DFT results

Q: What does MACE-MPA-0+D3(BJ) (machine-learned potential) give for monoclinic InTe in C2/m?
A: The average volume per atom is 31.2 Å³/atom.
In the lab, InTe (Fm-3m) shows a volume of 29.22 Å³/atom (diffraction).

Task: estimate the DFT (PBEsol) result for a two-dimensional crystal of P2Se3 (uniaxially strained in-plane by +1%, normal to a shortest lattice vector) (remark: doubtful: the k-points may have missed a band edge, or a crossing of bands).
Answer: harmonic average of the effective mass of holes over crystal directions 0.623 m_e

Q: What does hybrid DFT (HSE06) give for SnGeO2 in Cmc21?
A: The computed energy band gap is 2.28 eV.

Task: estimate the r²SCAN+rVV10 result for ZnSnF6 in Pm.
Answer: computed energy band gap 2.85 eV

Task: estimate the DFT (PBEsol) result for rhombohedral BiNiO3 in R3c (ε_biax = -0.5% in the (0001) plane).
Answer: computed energy band gap 0.00 eV
Experiment gives unstrained BiNiO3 (triclinic distorted perovskite, P-1) a band gap of 1.1 eV (powder, soft X-ray emission and absorption).

Q: What does DFT (PBE) give for a sheet of CoNiBr4 (+1.5% biaxial strain in its plane)?
A: The electron affinity is 5.63 eV.

Q: What does DFT (LDA) give for orthorhombic Re3Ga in Cmcm?
A: The ΔEf is 0.08 eV per atom.

Q: What does DFT (PBE) give for orthorhombic W2B in Pbcn?
A: The DOS near EF (about ±0.4 eV) is 0.418 states/eV per atom.

Task: estimate the DFT (PBEsol) result for tetragonal Na2Mg2CS in P4mm (ε_biax = -0.75% in the (001) plane).
Answer: strain along the (001) plane normal 0.489 %

Q: What does DFT (PBEsol) give for monoclinic LaScHf2O7 in C2 (under uniaxial strain of +1.6% in the [010] direction)?
A: The longest O bond length in the first coordination shell is 2.274 Å and the strain averaged over the two transverse directions is -0.313 %.

Task: estimate the DFT (PBEsol) result for orthorhombic Na9Si4 in Cmcm.
Answer: average volume per atom 23.5 Å³/atom

Q: What does DFT (PBEsol) give for hexagonal MnTe in P63/mmc (at a pressure of 4 GPa)?
A: The computed energy band gap is 0.00 eV.
When MnTe (P63/mmc) is measured, the band gap is 1.3 eV (roughly, an indirect gap, at liquid-helium temperature, on a bulk sample).

Q: What does PBE+D3(BJ) give for monoclinic ordered W0.75Mo0.25S1.5Te0.5 in Pm (remark: without LO-TO splitting)?
A: The highest Γ-point phonon frequency is 429 1/cm.

Task: estimate the HSE03 result for a two-dimensional crystal of ZrSnS2Se2 (ε = +2% along the shortest lattice translation, zero transverse strain) (remark: doubtful).
Answer: ionisation energy 6.54 eV

Q: What does HSE06@PBE give for a sheet of Mg2SnBr6?
A: The ionisation energy is 6.71 eV.

Q: What does DFT (r2SCAN) give for rock-salt AlAs in Fm-3m?
A: The ΔEf is -0.27 eV per atom.
As measured, AlAs (F-43m) has a formation enthalpy of -28 kcal/mol.

Q: What does DFT (PBEsol) give for orthorhombic InGaAlSb3 in Imm2 (ε_biax = +1% in the (100) plane)?
A: The lattice constant a is 4.402 Å, the lattice parameter b is 4.481 Å, the cell parameter along the c axis is 18.97 Å, the volumetric mass density is 5.119 g/cm3, the average nearest-neighbor distance is 2.703 Å and the minimum first-shell distance around Al is 2.689 Å.

Task: estimate the DFT (r2SCAN) result for orthorhombic GaAl2P2As in Imm2 (remark: without LO-TO splitting).
Answer: highest Γ-point phonon frequency 440 1/cm

Task: estimate the DFT (PBEsol) result for tetragonal Ba2RuTiO6 in P4/mmm.
Answer: ΔEf -2.56 eV per atom

Q: What does DFT (PBE) give for hexagonal La5Pb3 in P63/mcm?
A: The volumetric mass density is 7.683 g/cm3, the average nearest-neighbor distance is 3.341 Å, the lattice constant a is 9.627 Å, the cell parameter along the c axis is 7.089 Å and the avg. NN distance at the Pb site (11 neighbors) is 3.618 Å.

Task: estimate the SevenNet-0 (machine-learned potential) result for orthorhombic TiSiO4 in C2221.
Answer: ΔEf -2.94 eV per atom

Q: What does WC give for body-centered cubic Ga in Im-3m?
A: The DOS near EF (about ±0.2 eV) is 0.410 states/eV per atom.

Q: What does PW91 give for a two-dimensional crystal of ScTeCl (ε = +2% along the shortest lattice translation, zero transverse strain)?
A: The electron affinity is 4.94 eV.

Q: What does DFT (LDA) give for Cu2AlGaS4 in I-4 (-1% biaxial strain in the (001) plane)?
A: The electron band mass is 0.16 m_e.